DFT results

formula  symmetry  case  method  remark  result  measured
MgSc3Co2  P4/mmm  -  PET-OMat-S (machine-learned potential)  -  C44 45.46 GPa; Poisson's ratio (Hill) 0.277; longitudinal acoustic velocity (polycrystalline average) 5.337 km/s; transverse acoustic velocity vT in polycrystalline form 2.963 km/s; Debye temperature derived from elastic moduli 373.9 K  -
Ga5P3Sb2  R3m  -  MS-PBEl  doubtful: it includes the strain energy of another functional's geometry  formation energy from the elements -0.22 eV atom⁻¹  -
Rb2NaTiOF5  I4mm  -  HSE06 hybrid DFT  -  calculated VBM–CBM gap 6.07 eV  -
CdI2-type HfSe2  -  uniaxial strain ε = -0.8% along [11-20]  rev-vdW-DF2  -  calculated minimum vertical band gap 1.369 eV  unstrained HfSe2 (1T, P-3m1): smallest direct gap 2.02 eV (reflectivity)
Ca3Cd2Se4Te  Cm  -  optB88-vdW  -  formation energy from the elements -1.43 eV atom⁻¹  -
InSb-IV  Cmcm  under uniaxial strain of +2.4% in the [001] direction, other dimensions fixed  MACE-MPA-0 (machine-learned potential)  doubtful: it relaxed to a cell whose proportions differ from the given one's by over 8%; without LO-TO splitting  highest phonon wavenumber at q = 0 (without LO–TO splitting) 131 1/cm  unstrained InSb (F-43m): highest zone-centre phonon 179.5 cm⁻¹ (300 K, THz-TDS and far-FTIR reflectivity)
MgRuO4  Pnc2  -  DFT-LDA  -  density of electronic states g(E) within roughly 0.4 eV on either side of the Fermi level 0.595 states/eV per atom  -
RbLiH2Cl4  I422  -  GGA-PBEsol  -  electron band mass 0.48 m_e  -
K3Cu2AgC6  C2/m  -  vdW-DF-cx  doubtful: it includes the strain energy of another functional's geometry  formation energy referenced to the P4/mmm phases of KCuC2 and KAgC2 0.967 meV/atom  -
CsKZrF6  P312  -3% equibiaxial strain in (10-10)  LAK  -  calculated minimum vertical band gap 7.239 eV  -
GaAl2As3  P3m1  +1% biaxial strain in the (10-10) plane  HLE16  -  calculated minimum vertical band gap 1.321 eV  -
TiAuZnAl  F-43m  -  HSE06 hybrid DFT  -  cell volume per atom 15.9 Å^3/atom  -
LaYRhPd  Amm2  -  HISS  -  calculated VBM–CBM gap 0.00 eV  -
LuMoO4Cl  P-1  -1% equibiaxial strain in (001)  DSH+SOC  -  calculated minimum vertical band gap 5.819 eV  -
Ag2PbBr4  C2/m  +1.5% biaxial strain parallel to (010), zero out-of-plane strain  HSE06 hybrid DFT  without LO-TO splitting  highest phonon wavenumber at q = 0 (without LO–TO splitting) 150 1/cm  -
Si4Se7S  P3m1  -  PET-OMat-S+D3(BJ) (machine-learned potential)  -  formation energy from the elements -0.39 eV atom⁻¹  -